First-principles data

According to TM, cubic CdPd2Zr [Fm-3m, #225] has a V/N of 17.4 A^3/atom.

According to PBEsol, orthorhombic ZnMg [Cmmm, #65] has a V/N of 17.3 A^3/atom.

At the r2SCAN level, trigonal AlGa2N3 [P3m1, #156] (under uniaxial strain of +3% in the [0001] direction) shows a V/N of 11.3 A^3/atom.

According to LDA, Ca2Ir [Fm-3m] has a V/N of 24.9 A^3/atom.

At the r2SCAN level, cubic Al8Pt3Cu [Pm-3m, #221] shows a V/N of 16.8 A^3/atom.

According to LDA, orthorhombic Ir2Mn [Cmmm, #65] (remark: doubtful) has a V/N of 12.8 A^3/atom.

At the HSE06 level, trigonal HfMnN2 [P3m1, #156] (remark: doubtful: a missing or small moment may come from starting with too little spin, or none) shows a V/N of 11.0 A^3/atom.

According to HSE06, rhombohedral HgMgO2 [R-3m, #166] (P = 8 GPa) has a V/N of 12.5 A^3/atom.

At the PBEsol level, orthorhombic Ga5P2Sb3 [Imm2, #44] shows a V/N of 24.8 A^3/atom.

According to LDA, orthorhombic GaAlCO [Pmm2, #25] has a V/N of 11.5 A^3/atom.

At the HSE06 level, monoclinic MnBa2H7 [Cm, #8] shows a V/N of 13.1 A^3/atom.

According to PBEsol, trigonal Zn5MgSe4Te2 [P31m, #157] has a V/N of 24.8 A^3/atom.

According to r2SCAN, hexagonal GaCu2Ti [P6_3/mmc, #194] has a V/N of 13.8 A^3/atom.

At the PET-OMAD-S (machine-learned potential) level, IrRhCuGa [F-43m] shows a V/N of 13.0 A^3/atom.

According to HSE06, triclinic WNb4 [P-1, #2] has a V/N of 17.4 A^3/atom.

According to LDA, AlAs [P42/mnm] has a V/N of 23.6 A^3/atom. In the lab, AlAs (F-43m) shows a volume of 22.67 Å³/atom (diffraction).

According to LDA, tetragonal CoHfGe2 [P4/nmm, #129] has a V/N of 15.0 A^3/atom.

At the HSE06+D3(BJ) level, monoclinic GaInSe2I2 [Cm, #8] (under biaxial strain of +0.75% in the (010) plane) shows a V/N of 31.6 A^3/atom.

At the PET-MAD-S 1.6 (machine-learned potential) level, tetragonal Pt3Zr5 [P-4m2, #115] shows a V/N of 19.2 A^3/atom.

According to LDA, tetragonal CoRuSrAs2 [I-4m2, #119] has a V/N of 18.0 A^3/atom.

According to HSE12, WFe3Si2 [P4/mmm] has a V/N of 10.8 A^3/atom.

At the PBEsol level, tetragonal MoWBa2O8 [I-4, #82] shows a V/N of 16.4 A^3/atom.

At the r2SCAN level, Ga4Al3As7 [R3m] shows a V/N of 22.8 A^3/atom.

According to PBEsol, tetragonal Ag5Pt [P4/mmm, #123] has a V/N of 16.3 A^3/atom.

At the r2SCAN+rVV10 level, tetragonal Pd2YCa [P4/mmm, #123] shows a V/N of 21.3 A^3/atom.

At the PBEsol level, Mg2AlIn3O8 [R-3m] shows a V/N of 12.0 A^3/atom.

At the r2SCAN level, tetragonal MgK2SiS4 [I-42m, #121] shows a V/N of 23.5 A^3/atom.

According to rev-vdW-DF2, GaSi2HS [P3m1] has a V/N of 19.4 A^3/atom.

At the r2SCAN level, RbLiSe [P4/nmm] shows a V/N of 26.5 A^3/atom.

According to MS-PBEl, cubic AlPtGe [F-43m, #216] has a V/N of 17.4 A^3/atom.

At the PBEsol level, tetragonal Al2Ga2InAs5 [I-4m2, #119] shows a V/N of 23.8 A^3/atom.

According to PET-OMat-S (machine-learned potential), CaCuP [P63/mmc] has a V/N of 18.5 A^3/atom.